Computed values

[GGA-PBEsol] hexagonal GaInO3 (space group #194), +0.8% uniaxial strain along [0001]: strain energy = 0.392 meV/atom, uniaxial stress (+ tensile, − compressive) = 1.562 GPa
[PBEsol on HSE06 bands+SOC] hexagonal InN, +1.5% biaxial strain in the (0001) plane: direction-averaged μ_e at 300 K = 5089 cm²/(V s), mean mobility of electrons parallel to the strained plane at T = 300 K = 5506 cm²/(V s), mobility of electrons along the normal to the strained plane at T = 300 K = 4255 cm²/(V s), hole mobility μ_h at 300 K (averaged over directions) = 60.91 cm²/(V s), in-plane averaged hole mobility μ_h (strained plane, T = 300 K) = 46.46 cm²/(V s), μ_h (300 K, perpendicular to the strained plane) = 89.83 cm²/(V s) [expt.: InN (wurtzite, P63mc): electron mobility = 3200 cm²/(V s) (298 K, low doping); unstrained InN (wurtzite, P63mc): hole mobility = 30 cm²/(V s) (300 K)]
[LDA (VWN)] HgPb3F8 (space group Pm-3m) (remark: doubtful: it includes the strain energy of another functional's geometry): mixing enthalpy with respect to Fm-3m PbF2 and Fm-3m HgF2 = -3.171 meV/atom
[GGA-PBEsol] Li (space group Fm-3m): density of states within about 0.2 eV of the Fermi energy = 0.497 states/eV per atom, mean Fermi speed = 7.953 10⁵ m/s, free-carrier plasma energy averaged over all directions = 6.637 eV, mean ρ_0 × λ over crystal directions = 9.417 10⁻¹⁶ Ω m² [expt.: Li (Im-3m): plasma energy = 6.4 eV (by fitting optical data)]
[GGA-PBEsol] antifluorite Li2Te (space group #225): elastic tensor component C44 = 21.25 GPa, ν_H = 0.219, isotropic aggregate V_P = 3.863 km/s, aggregate shear-wave velocity V_S = 2.316 km/s, Debye temperature Θ_D from the average sound velocity = 270.9 K
[PET-MAD-S 1.6 (machine-learned potential)] C15 Ir2Sr: atomic volume = 19 Å3/atom
[LDA] wurtzite ZnS (space group #186), +1.5% biaxial strain in the (0001) plane: lowest zone-center optical phonon frequency (negative if imaginary) = 70.17 1/cm
[r²SCAN] rock-salt TaC (space group #225), at 5 GPa: atomic volume = 11 Å3/atom [expt.: TaC (Fm-3m) at ambient pressure: volume = 11.04 Å³/atom (diffraction)]
[GGA-PBEsol] trigonal Cd2CaP2 (space group #164), +2.4% biaxial strain in the (0001) plane (remark: without LO-TO splitting): ω_max(Γ) = 248 1/cm
[GFN1-xTB (tight binding)] SiC (space group P3m1), at 7.5 GPa: atomic volume = 11 Å3/atom [expt.: SiC (24-layer polytype, R3m) at ambient pressure: volume = 10.37 Å³/atom (diffraction)]
[rigid-ion Morse (force field)] ZrTiO4 (space group I41/amd): atomic volume = 12 Å3/atom
[GGA-PBEsol] monoclinic ZrO2, at 3 GPa: bulk modulus B = 170 GPa [expt.: ZrO2 (P21/c) at ambient pressure: bulk modulus = 187 GPa (single crystal, average of single-crystal elastic constants from Brillouin scattering)]